Computed values

According to LDA, CaPt3Si2 [P6/mmm, No. 191] (remark: doubtful: it includes the strain energy of another functional's geometry) has an energy of formation of -0.87 eV per atom. According to HSE06, Mg2GeO4 [I-42d, No. 122] (+1.5% biaxial strain in the (001) plane) has a volume of 12.3 Å³ per atom. Measurements on unstrained Mg2GeO4 (Fd-3m) find a volume of 10.01 Å³/atom (diffraction). According to PBEsol, CoPdNi4 [C2/m, No. 12] (+3% uniaxial strain along [100]) has a longest distance from Pd to its first shell of neighbours of 2.581 Å and a mean transverse strain of -1.007 %. According to CHGNet 0.3.0 (machine-learned potential), K2Li2MoO4 [C2/m] has a bulk modulus of 46 GPa.